First-principles data

| Compound | Symmetry | Method | Remark | Cell volume per atom [A^3/atom] | expt. |
|---|---|---|---|---|---|
| TlCdCsCl₆ | P312 | r²SCAN+D3(BJ)-ATM | - | 34.3 | - |
| NbV3B4 | Cm | PBEsol | - | 9.5 | - |
| Na₂CsH₂F | Immm | HSE06 | - | 18.9 | - |
| corundum-type Ga₂O₃ | - | SevenNet-l3i5+D3(BJ) (machine-learned potential) | - | 9.9 | Ga2O3 (C2/m): volume 10.44 Å³/atom (273 K, diffraction) |
| VMnFeAl | F-43m | r²SCAN | doubtful | 11.8 | - |
| ZrKRbCl₆ | I4̄ | PBEsol | - | 28.6 | - |
| MgS₂ | Pa3̄ | r²SCAN | - | 18.9 | - |
| Cs2HfBr2Cl3I | Fmm2 | vdW-DF-cx | - | 34.9 | - |
| ordered Hf₀.₅Zr₀.₅SSe | P2₁/m | PET-OMat-S+D3(BJ) (machine-learned potential) | - | 23.2 | - |
| PbFCl-type LaSF | - | PBEsol | - | 18.4 | volume 18.96 Å³/atom (diffraction) |
| MoGe₂ | P6₂22 | optB86b-vdW | - | 15.4 | MoGe2 (Pnma): volume 15.65 Å³/atom (diffraction) |
| Ga₃AuRh | C2/m | PBEsol | - | 16.5 | - |